Within PBEsol, tetragonal TiMoN (titanium molybdenum nitride) (space group I4₁md) is found to have a resistivity times mean free path, ρλ (along c) of 19.92 10⁻¹⁶ Ω m², a shear modulus (Hill average) of 92.71 GPa, a Young's modulus (Hill average) of 240.9 GPa, an elastic constant C11 of 459.3 GPa, an elastic constant C12 of 202.1 GPa and an elastic constant C13 of 134.9 GPa. Within PET-OMAD-S (machine-learned potential), monoclinic ordered Cs₀.₅Rb₁.₅PdC₂ (space group Cm) is found to have a shear modulus (Hill average) of 13.24 GPa, a Young's modulus (Hill average) of 35.07 GPa, a highest zone-centre vibration of the computed cell of 1812 cm⁻¹, an energy of mixing from Rb2PdC2 and Cs2PdC2 in the P-3m1 structure of 2.326 meV/atom, a Poisson's ratio (Hill average) of 0.324 and a longitudinal speed of sound in a polycrystal of 3.527 km/s. cubic YPtP (yttrium platinum phosphide) (space group F4̄3m) was studied in PBEsol, where its bulk modulus equals 121 GPa. tetragonal ordered GaAs₀.₇₅Sb₀.₂₅ (space group I4̄2m) was studied in PBEsol, where its bulk modulus equals 64 GPa. ZnSiN2 (space group R-3m) (+0.8% biaxial strain in the (0001) plane) was studied in mBJ, where its mean electron mass equals 0.46 m_e. rock-salt BaSe (-1.5% uniaxial deformation along [110]) was studied in vdW-DF-C09, where its volume equals 35.2 Å³/atom. In experiments on unstrained BaSe (Fm-3m), the volume is 35.94 Å³/atom (diffraction). Within MACE-MPA-0+D3(BJ) (machine-learned potential), B1 CaS (-1% uniaxial deformation along [001]) is found to have an energy relative to the unstrained cell of 0.981 meV/atom and a uniaxial stress, positive in tension of -1.425 GPa. Within PBEsol, cubic LaPb₃Te₄ (lanthanum lead telluride) (space group Pm3̄m) is found to have a volume of 33.8 Å³/atom. ringwoodite (Mg₂SiO₄) was studied in PBEsol, where its lowest optical phonon at the zone centre (negative if imaginary) equals 201.9 cm⁻¹, its mean lattice thermal conductivity at 300 K equals 31.39 W/(m K) and its mean lattice thermal conductivity at 300 K with a single isotope of each element equals 32.31 W/(m K). In the lab, Mg2SiO4 (forsterite, Pnma) shows a thermal conductivity of 3.3 W/(m K) (ceramic). Within HSE06, marcasite-type FeSe₂ is found to have a calculated band gap of 1.50 eV. When it is measured, the band gap is 1.0 eV (orthorhombic). half-Heusler TiCoSb (pressurized to 4 GPa) was studied in GW (G0W0@PBE), where its calculated smallest direct gap equals 1.969 eV. Within PET-OMAD-S (machine-learned potential), SrCd2As2 (space group P-3m1) is found to have a volume of 25.0 Å³/atom.